Calculated properties

A sheet of GeWTe3 was studied in DFT-PBEsol, where its formation energy equals 0.29 eV per atom.
Within PET-OMAD-S (machine-learned potential), ThCr2Si2-type BaPd2As2 (I4/mmm) is found to have a formation energy of -0.76 eV per atom.
Within SevenNet-0 (machine-learned potential), Zn2SnGeO6 (R3, rhombohedral) is found to have a formation energy of -1.56 eV per atom.
LuYOsAg (F-43m) was studied in PET-MAD-S 1.6 (machine-learned potential), where its formation energy equals -0.31 eV per atom.
scheelite-type BaWO4 was studied in DFT-PBEsol (remark: doubtful: it includes the strain energy of another functional's geometry), where its formation energy equals -2.65 eV per atom. Measurements on it find a formation enthalpy of -1703 kJ/mol (298 K).
zincblende BP (F-43m, cubic) was studied in DFT (r2SCAN) (remark: doubtful: it includes the strain energy of another functional's geometry), where its formation energy equals -0.48 eV per atom. Experimentally, BP (F-43m) has a formation enthalpy of -115 kJ/mol (give or take 0.024, from β-rhombohedral boron and white phosphorus, at 298 K, by fluorine combustion calorimetry).
Within TPSS, PbZrSn2O8 (Cmm2, orthorhombic) (remark: doubtful: it includes the strain energy of another functional's geometry) is found to have a formation energy of -1.97 eV per atom.
Within PET-OMat-S (machine-learned potential), Li4Cu2AgAl (R-3m, rhombohedral) is found to have a formation energy of -0.08 eV per atom.
ordered Si0.5Ge0.25Sn0.25 (Cm, monoclinic) was studied in DFT (r2SCAN), where its formation energy equals 0.10 eV per atom.
Within SCAN, Pt6GeGa2 (P-6, hexagonal) (remark: doubtful: it includes the strain energy of another functional's geometry) is found to have a formation energy of -0.44 eV per atom.
Within SevenNet-l3i5 (machine-learned potential), osbornite (TiN) is found to have a formation energy of -1.78 eV per atom. When it is measured, the formation enthalpy is -336 kJ/mol (NaCl type, 298 K).
Within DFT-PBE, TaMo2 (Fmmm, orthorhombic) is found to have a formation energy of -0.09 eV per atom.
Within DFT-PBE, VNbCN (P3m1, trigonal) (remark: doubtful: it includes the strain energy of another functional's geometry) is found to have a formation energy of -0.74 eV per atom.
alpha-cristobalite GeO2 was studied in revPBE+D3(BJ) (remark: doubtful: it includes the strain energy of another functional's geometry), where its formation energy equals -1.55 eV per atom. Experiment gives GeO2 (phase not stated) a formation enthalpy of -580 kJ/mol (298 K).
Hf2TiC3 (Immm, orthorhombic) was studied in DFT-PBE (remark: doubtful: it includes the strain energy of another functional's geometry), where its formation energy equals -0.98 eV per atom.
Within PBE+D3(BJ), YTaBr2Cl6 (P1, triclinic) is found to have a formation energy of -1.69 eV per atom.